Simulation summary

Q: What does DFT-HSE06 give for SrBiPO6 in P312?
A: The calculated bandgap is 3.20 eV.

Q: What does HSE06+D3(BJ) give for SbOBr3 in C2/m?
A: The calculated bandgap is 1.59 eV.

Task: estimate the rev-vdW-DF2 result for VSb3S8 in R-3m (on the lattice of VSb3Se8).
Answer: calculated bandgap 0.00 eV

Measurements on unstrained CuGaO2 (R-3m) find a band gap of 2.55 eV (powder, optical absorption).
Q: What does evGW0@PBEsol give for delafossite CuGaO2 in R-3m (+1.12% shear strain between [1-100] and [0001])?
A: The calculated bandgap is 2.32 eV.

Task: estimate the TPSSh result for K2Al2Se3S in Pm (on the lattice of Rb2Al2Se3S).
Answer: calculated bandgap 3.69 eV

Q: What does SCAN give for TiMoCN in R3m (on the lattice of TiZrCN)?
A: The calculated bandgap is 0.00 eV.

Q: What does DFT-r2SCAN give for beta-TaRu (at 4.5 GPa)?
A: The calculated bandgap is 0.00 eV.

Task: estimate the TASK result for Li2InAlSSe3 in P1.
Answer: calculated bandgap 3.83 eV

Task: estimate the r2SCAN+D3(BJ) result for As2SO2 in C2 (+4.5% biaxial strain in the (001) plane).
Answer: calculated bandgap 2.71 eV

Q: What does DFT-HSE06 give for Li2CdSiTe4 in I-42m (-0.75% uniaxial strain along [001])?
A: The calculated bandgap is 2.11 eV.

In experiments on SrCuO2 (Cmcm), the optical gap is 1.42 eV (roughly, for light polarised along the Cu–O chains, at 300 K, by optical absorption and photoreflectance, on a single crystal).
Task: estimate the DFT-PBEsol result for orthorhombic SrCuO2 (+2.25% shear strain between [001] and [100]).
Answer: calculated bandgap 0.00 eV

Q: What does MGGAC give for V3Re3Sb2 in R32?
A: The calculated bandgap is 0.00 eV.